Calculations on orthorhombic ordered Zr0.5Ti0.5Si in Pmmm, #47 (4 GPa) with DFT-r2SCAN yield a distance from Ti to its farthest first-shell neighbor of 2.896 Å and a volumetric change of -3.142 %.
With DFT-PBEsol, we obtain for In6As5Sb in P3m1 (-3% biaxial strain in the (11-20) plane) a length of lattice vector a of 4.287 Å, a unit-cell parameter c of 20.73 Å, a D_calc of 5.809 g/cm3, an average nearest-neighbor distance ⟨dNN⟩ of 2.607 Å, a shortest center-to-vertex distance in the Sb coordination polyhedron of 2.720 Å and a distance from Sb to its farthest first-shell neighbor of 2.766 Å.
Calculations on cubic Ni in Fm-3m, #225 (AFM, alternating (001) planes) with optB88-vdW yield a computed energy gap of 0.0 eV. In the lab, Ni (Fm-3m) shows a band gap of 0 eV (a metal, no gap).
With r²SCAN+rVV10, we obtain for L10 PdFe (spin-restricted) (remark: doubtful: it includes the strain energy of another functional's geometry) an E − EFM (reference started ferromagnetic) of 1633 meV per Fe atom.
With DFT-PBE, we obtain for Ag2PbO2 in C2/c (-4.5% biaxial strain in the (001) plane) a computed energy gap of 1.2 eV.
Calculations on LaNbS4 in Cm (at 1 GPa) with DFT (LDA) yield a computed energy gap of 0.0 eV.
Calculations on monoclinic GaTl2YSe4 in P2/m, #10 with PET-OMat-S (machine-learned potential) yield a volume per atom of 28 A^3/atom.
With GFN1-xTB (tight binding), we obtain for monoclinic GeSi2N4 in Cc, #9 (-3% uniaxial deformation along [001], cell otherwise fixed) an effective mass of electrons of 0.75 m0.
With PBE+U, we obtain for SrEr2NiO5 in P4/mbm a length of lattice vector a of 6.405 Å and a unit-cell parameter c of 5.695 Å.
Calculations on monoclinic ordered GeS0.5Se0.5 in P2_1/m, #11 with rev-vdW-DF2 yield a D_calc of 4.790 g/cm3 and an average nearest-neighbor distance ⟨dNN⟩ of 2.491 Å.
With r²SCAN+rVV10, we obtain for orthorhombic ordered Si0.5Ge0.5 in Pmma, #51 ((100) plane strained biaxially by -1.2%) a computed energy gap of 0.5 eV. Experimentally, Si0.5Ge0.5 (alloy, amorphous) has an optical gap of 1.43 eV (film, hydrogenated a-Si,Ge:H, about 50 at.% Ge, magnetron sputtered, Tauc plot).
With DFT (LDA), we obtain for cubic Si in I-43m, #217 (uniaxial strain ∥ [001]: +3.6%) a volume per atom of 22 A^3/atom. In experiments on unstrained Si (Fd-3m), the volume is 20.02 Å³/atom (298 K, diffraction).
With PET-OMat-S (machine-learned potential), we obtain for rhombohedral Au3K3Sb2 in R-3m, #166 a lowest optical-branch frequency at the BZ center (negative for an imaginary mode) of 26.61 cm^-1.
With DFT-PBE, we obtain for monoclinic ordered Hf0.5Ti0.5O2 in C2/m, #12 ([010], [001] shear strain component = +4.5%) (remark: doubtful: the cells may differ in a second way, such as a distortion that only some of them made, so their differences needn't come from the stated change) a computed energy gap of 2.7 eV. As measured, Hf0.5Ti0.5O2 (orthorhombic, Pbcn) has an optical gap of 3.42 eV (film, annealed, indirect allowed transition, XPS Hf:Ti 0.38:0.62, optical absorption).
With rev-vdW-DF2, we obtain for tetragonal WS3 in P-42_1m, #113 (1.5 GPa) an effective mass of electrons of 1.20 m0.
Calculations on trigonal Se in P3221 with LDA+SOC yield a computed Eg (direct) of 0.780 eV. Experiment gives it a smallest direct gap of 1.95 eV (at an unstated temperature).
Calculations on trigonal NbTaTiC3 in P-3m1, #164 (ordered, space group P-3m1, 33% unlike pairs) with DFT-PBE yield a volume per atom of 11 A^3/atom.
Calculations on Hf5NbC6 in C2/m (+1.2% biaxial strain in the (001) plane) with DFT-PBE yield an electronic density of states near the Fermi level (within about 0.4 eV) of 0.190 states/eV per atom, an E(ε) − E(0) of 5.970 meV/atom and a direction-averaged in-plane stress σip (positive for tension) of 6.422 GPa.
Calculations on tetragonal ordered SrZr0.5Ti0.5O3 in P4/mmm, #123 with DFT-r2SCAN yield a volume per atom of 13 A^3/atom.
Calculations on monoclinic Al2GaSc3N6 in Cm, #8 ([100], [001] shear strain component = +2.25%) with DFT-PBE yield an effective mass of electrons of 1.11 m0.
Calculations on RhNiAl2 in P4/mmm (at 3 GPa) with DFT-PBEsol yield a volume per atom of 12 A^3/atom.
Calculations on orthorhombic WIrO5 in Amm2, #38 (uniaxial strain ∥ [010]: -1%) with DFT-r2SCAN yield a distance from O to its farthest first-shell neighbor of 2.073 Å and a mean transverse normal strain of 0.180 %.
With DFT-PBEsol, we obtain for monoclinic WSnO5 in Pm, #6 ((001) plane strained biaxially by -1.5%) (remark: doubtful) an effective mass of electrons of 0.54 m0.
With r²SCAN+rVV10, we obtain for tetragonal Ru2PbSrO6 in I-42m, #121 an electronic density of states near the Fermi level (within about 0.2 eV) of 0.295 states/eV per atom, a spin polarization near EF of -72.81 % and a largest atomic spin magnetic moment of 1.404 Bohr magnetons.
Calculations on tetragonal Ta2O5 in I4/mmm, #139 with DFT-r2SCAN yield a volume per atom of 19 A^3/atom. In the lab, Ta2O5 (Pmmm) shows a volume of 12.73 Å³/atom (diffraction).
Calculations on tetragonal HfCoLa2O6 in P4/mmm, #123 with RPBE (remark: doubtful: it includes the strain energy of another functional's geometry) yield an E_form of -2.6 eV atom⁻¹.
Calculations on monoclinic ordered Ta0.5Nb0.5N in Cm, #8 with DFT-HSE06 yield a computed Eg (direct) of 1.286 eV.
Calculations on orthorhombic Hf2PbCaO6 in Amm2, #38 with SevenNet-0 (machine-learned potential) yield a lowest optical-branch frequency at the BZ center (negative for an imaginary mode) of 44.49 cm^-1.
With r²SCAN+rVV10, we obtain for rhombohedral GaBAsP in R3m, #160 (+1.5% uniaxial deformation along [1-100], cell otherwise fixed) (remark: without LO-TO splitting) a maximum zone-center phonon frequency (no LO-TO splitting) of 714 cm^-1.
Calculations on 10H-SiC in P3m1, #156 (uniaxial strain ∥ [0001]: +1%) with DFT-PBEsol yield an effective mass of electrons of 0.48 m0. Measurements on unstrained SiC (alpha, wurtzite, P63mc) find an electron mass of 0.6 m_e (300 K).
With rSCAN, we obtain for Sn2Ge3Pb7 in P3m1 a volume per atom of 36 A^3/atom.
With DFT-PBEsol, we obtain for monoclinic ordered Sn0.2Si0.3Ge0.5 in C2, #5 (uniaxial strain ∥ [100]: -2%) a volume per atom of 24 A^3/atom.